GW (G0W0@PBE) predicts that cubic perovskite lead metastannate has a theoretical band gap of 2.57 eV. In experiments on PbSnO3 (Fd-3m), the band gap is 2.8 eV (powder, UV-vis diffuse reflectance). GGA-PBEsol predicts that the Mo-Mn-Ir compound MoMn<sub>5</sub>Ir<sub>2</sub> [Amm2] has a longest distance from Mn to its first shell of neighbours of 2.771 Å. GGA-PBE gives Al<sub>5</sub>BN<sub>6</sub> [R3] (remark: doubtful: it includes the strain energy of another functional's geometry) a formation energy of -1.24 eV per atom. LDA predicts that KAlRu2O6 [Imm2] (-1% biaxial strain in the (001) plane) (remark: doubtful: the average over energy may be far from the value at the Fermi level itself, and can even change the other way) has a density of states within about 0.2 eV of the Fermi level of 0.645 states/eV per atom. GGA-PBEsol predicts that Ca<sub>3</sub>NAs [Pnma] (+1% equibiaxial strain in (010)) has an energy relative to the unstrained cell of 1.759 meV/atom and a mean in-plane stress, positive in tension of 1.371 GPa. GGA-PBEsol predicts that ε-FeSi [P213] (-2% biaxial strain in the (111) plane) has an energy relative to the unstrained cell of 14.72 meV/atom and a mean in-plane stress, positive in tension of -11.02 GPa. PET-MAD-S 1.6 (machine-learned potential) predicts that SrZnSi<sub>3</sub> (strontium zinc silicide) [I4mm] (lattice fixed to that of SrAuSi<sub>3</sub>) (remark: without LO-TO splitting) has a highest zone-center phonon of 330 cm⁻¹. GGA-PBEsol predicts that the Fe-Co-Pd compound FeCo<sub>2</sub>Pd [P4mm] (+2.4% equibiaxial strain in (110)) has a magnetic moment of 1.63 μB per atom. Stillinger-Weber (force field) predicts that hexagonal cadmium telluride has a bulk modulus of 43 GPa. In experiments on CdTe (F-43m), the bulk modulus is 43.7 GPa. GGA-PBEsol predicts that Li5TiNAs2 [P4/mmm] has a volume of 13.4 Å³ per atom. LDA (VWN) predicts that the Ni-Fe compound NiFe [Pm-3m] has a magnetic moment of 1.67 μB per atom. Measurements on NiFe (alloy, Fm-3m) find a saturation moment per atom of 1.64 μB (magnetic induction). GGA-PBEsol gives Cs<sub>2</sub>Cu<sub>2</sub>Cl<sub>3</sub>Br<sub>3</sub> [Cm] (-0.8% uniaxial strain parallel to [010]) a lattice constant a of 12.63 Å, a lattice constant b of 7.156 Å, a lattice constant c of 6.184 Å, a density of 4.392 g/cm³, a mean distance to the nearest neighbour of 2.599 Å and a shortest distance from Cl to its first shell of neighbours of 2.279 Å. GGA-PBE gives the Ni-Pt compound NiPt [P-6m2] (remark: doubtful) a mean Fermi velocity of 2.368 10⁵ m/s. GGA-PBEsol gives zirconium germanate (ZrGeO<sub>4</sub>) [I-4m2] a theoretical smallest direct gap of 3.391 eV. GGA-PBEsol predicts that In4P3As [Cm] (-0.5% biaxial strain in the (010) plane) has a lattice constant a of 13.84 Å, a lattice constant b of 4.211 Å, a lattice constant c of 7.224 Å, a density of 5.024 g/cm³, a mean distance to the nearest neighbour of 2.547 Å and a shortest distance from In to its first shell of neighbours of 2.530 Å. MACE-MPA-0 (machine-learned potential) predicts that ZrMoSi<sub>4</sub> (zirconium molybdenum silicide) [P2] (+1.6% equibiaxial strain in (010)) has an energy relative to the unstrained cell of 7.656 meV/atom and a mean in-plane stress, positive in tension of 4.974 GPa. CHGNet 0.3.0 (machine-learned potential) gives a sheet of NbSe2 a mean in-plane Young's modulus of the sheet of 30.94 N/m. SevenNet-l3i5 (machine-learned potential) gives HfNb<sub>2</sub>VO<sub>8</sub> (hafnium niobium vanadium oxide) [Cmmm] (+1.6% uniaxial strain parallel to [001]) an energy relative to the unstrained cell of 2.539 meV/atom and a uniaxial stress, positive in tension of 4.207 GPa. LDA gives Hf<sub>4</sub>TiGeSi<sub>2</sub>O<sub>16</sub> [P-4m2] a density of 7.220 g/cm³, a mean distance to the nearest neighbour of 1.758 Å, a lattice constant a of 6.583 Å, a lattice constant c of 6.085 Å and a mean distance from the Ge site to its 4 nearest neighbours of 1.728 Å. r²SCAN gives HfTi3Si8 [Amm2] (+4.5% shear strain between [100] and [010]) a mean distance to the nearest neighbour of 2.462 Å, a shortest distance from Ti to its first shell of neighbours of 2.528 Å and a longest distance from Ti to its first shell of neighbours of 2.936 Å. HSE gives ordered Sc<sub>0.75</sub>Al<sub>0.25</sub>N [Pm] (-3% equibiaxial strain in (010)) a theoretical smallest direct gap of 2.619 eV. r²SCAN predicts that SnGeBi<sub>2</sub>Te<sub>5</sub> [R3m] has a hole mass (harmonic mean over directions) of 0.534 m_e. GW (G0W0@PBE) predicts that zinc silicon nitride (ZnSiN<sub>2</sub>) [P3m1] (+2% uniaxial strain parallel to [0001]) has a theoretical band gap of 1.63 eV. MS2 gives AgCrSeTe [R3m] ((0001) plane strained biaxially by +3%, remaining dimensions unchanged) a magnetic moment of 0.75 μB per atom. rigid-ion Morse (force field) predicts that SnSiO4 [Pnc2] has a volume of 10.5 Å³ per atom. LDA predicts that Al3RhN [Pm-3m] has a formation energy of -0.63 eV per atom. GGA-PBEsol gives Cu<sub>2</sub>CdSnO<sub>4</sub> (copper cadmium tin oxide) [P-3m1] (+2.4% equibiaxial strain in (0001)) a volume of 14.9 Å³ per atom. GGA-PBE predicts that a two-dimensional crystal of SnBiSbTe<sub>4</sub> has an ionization energy of 5.08 eV. GGA-PBE gives NdGa [Cmcm] (+2% biaxial strain in the (010) plane, other dimensions held) a mean distance to the nearest neighbour of 2.955 Å, a shortest distance from Ga to its first shell of neighbours of 2.666 Å and a longest distance from Ga to its first shell of neighbours of 2.666 Å. GGA-PBE predicts that CsScCl<sub>4</sub> (cesium scandium chloride) [P4<sub>2</sub>/nmc] (remark: doubtful: it includes the strain energy of another functional's geometry) has a formation energy of -2.08 eV per atom. HSE06@PBE predicts that orthorhombic tridymite (silica) [C222<sub>1</sub>] (+0.75% equibiaxial strain in (001)) has a theoretical band gap of 7.39 eV. Experiment gives unstrained SiO2 (phase not stated) a band gap of 9.0 eV (indirect). r²SCAN predicts that HfZrCN [P3m1] (+2.4% uniaxial strain parallel to [1-100]) has a mean transverse strain of -0.467 %.